* ordered Sn₀.₃₇₅Ge₀.₆₂₅ [P3m1]: PBEsol volume 27 Å³ per atom
* PtSe₂, sheet, +2% in-plane uniaxial strain perpendicular to the shortest lattice vector: GFN1-xTB (tight binding) calculated band gap 0.9 eV
* CuAu-ordered GaAlN2 [P-4m2], +3% uniaxial strain along [001], other dimensions held: PBE lowest optical phonon at the zone centre (negative if imaginary) 243.2 cm⁻¹, mean electronic relative permittivity 5.346, long-wavelength refractive index (mean over directions) 2.312, birefringence (extraordinary less ordinary index) -0.002 [observed: Al0.5Ga0.5N (alloy, P63mc): electronic permittivity 4.4 (film, in the basal plane, infrared ellipsometry)]
* ordered MgS₀.₈₇₅Se₀.₁₂₅ [P3m1], [0001] axis strained uniaxially by +0.5%: r2SCAN mean electron effective mass 0.27 electron masses
* beta-H₂NiO₂, P3̄m1 starting geometry: r2SCAN+rVV10 net magnetic moment 0.4 μB per atom
* Fe₂In [Cmmm]: PBEsol (remark: not the ground state) volume 14 Å³ per atom
* Ba2TiSnO6 [P4/mmm], -2.25% biaxial strain in the (001) plane: PBEsol energy relative to the unstrained cell 15.74 meV/atom, mean in-plane stress, positive in tension -8.542 GPa
* D03 Fe3Ga [Fm-3m]: PBE lowest optical phonon at the zone centre (negative if imaginary) 191.6 cm⁻¹
* P₂Se₃Ti₃ [P6̄2m]: WC calculated band gap 0.0 eV
* Co₂Ni₂Si₅Ti₃ [Pmm2]: PBE lattice constant a 3.834 Å, lattice constant b 3.898 Å, lattice constant c 11.37 Å, density 5.073 g/cm³, mean distance to the nearest neighbour 2.372 Å
* CrN [I4/mmm], ε_biax = -1.5% in the (001) plane: PBEsol volume 8 Å³ per atom [observed: unstrained CrN (Fm-3m): volume 8.92 Å³/atom (diffraction)]
* O₆Pb₂RuTi [Pmm2], ε_biax = +1.6% in the (001) plane: PBE largest spin moment on one atom 0.325 μB, energy relative to the unstrained cell 3.831 meV/atom, mean in-plane stress, positive in tension 2.993 GPa